First-principles data

[vdW-DF2] AuHgSn8 (C222), -1.6% uniaxial strain along [100]: volume = 31.8 Å³/atom
[rigid-ion Morse (force field)] ilmenite-type MnGeO3, ε_[0001] = -2.4%, uniaxial: volume = 10.4 Å³/atom; vs observed: unstrained MnGeO3 (Pbca): volume 12.07 Å³/atom (diffraction)
[PBEsol] monoclinic ZrO2, ε_[100] = +1.2%, uniaxial: volume = 11.7 Å³/atom; vs observed: unstrained ZrO2 (P21/c): volume 11.88 Å³/atom (diffraction)
[PET-OMAD-S (machine-learned potential)] In2SbBi (R3m), (0001) biaxial strain, ε = -1.6%: volume = 35.4 Å³/atom
[MACE-MPA-0 (machine-learned potential)] Ir6NbScB (F-43m): volume = 14.4 Å³/atom
[EAM (force field)] Cu3AgCo4 (I4/mmm), ε_[001] = +2.4%, uniaxial: volume = 12.3 Å³/atom
[PBE+D3(BJ)] TaWSeTe3 (P3m1): volume = 23.8 Å³/atom
[PBEsol] HfSi4C3Ge2 (I-4m2), ε_[001] = -2%, uniaxial: volume = 14.8 Å³/atom
[PBE+D3(BJ)] GaBe (P-6m2), P = 8 GPa: volume = 11.8 Å³/atom
[PET-OMat-S (machine-learned potential)] Al2Ta (P6_222): volume = 16.8 Å³/atom
[PET-MAD-S 1.6 (machine-learned potential)] GePbCSn (Pmm2) (remark: doubtful: it relaxed to a cell whose proportions differ from the given one's by over 8%): volume = 23.4 Å³/atom
[revPBE] Hf2Au (I4/mmm): volume = 20.8 Å³/atom; vs observed: volume 20.19 Å³/atom (diffraction)
[TPSS] rock-salt SnS (Fm-3m): volume = 24.6 Å³/atom; vs observed: volume 24.39 Å³/atom (diffraction)
[PET-OMat-S (machine-learned potential)] MoW (Cmme): volume = 16.0 Å³/atom
[LDA] Ge2CSe6 (C222): volume = 29.6 Å³/atom
[PBE] Mn4LaC (Amm2): volume = 14.0 Å³/atom